monoclinic Pb₃O₂Br₂ in C2/m | r²SCAN+rVV10 | ρ: 7.67 g/cm³ | decomposition energy ΔEd (compound minus competing phases): 74 meV per atom | energy of cohesion: 3.75 eV/atom
orthorhombic Li₂PbI₄ in Cmmm | r²SCAN+rVV10 | ρ: 5.17 g/cm³ | decomposition energy ΔEd (compound minus competing phases): 21 meV per atom | energy of cohesion: 2.81 eV/atom
Ag16Sn7TcTe8S16 in Fmm2 | HSE06 | calculated band-gap energy: 1.1 eV
MoO(SO4) in P-1 | HSE06 | total magnetic moment per atom: 0.0 μB/atom
monoclinic Ti₅Nb in Cm | r2SCAN | B0: 114 GPa
tetragonal KAu₄Sn₂ in I4̄c2 | r2SCAN | volume: 24 Å^3/atom; vs experiment: volume 22.86 Å³/atom (diffraction)
hexagonal Hf₄GaAlC₂ in P6̄m2, (101̄0) face | LDA | specific surface energy: 2.2 J/m²
monoclinic YSc₂SbTe₃ in P2₁/m, (001) face | r2SCAN (remark: on (001), O next to Y, H to Te and Y) | r2SCAN E_act for surface dissociation of H₂O (gas-phase initial state): 0.09 eV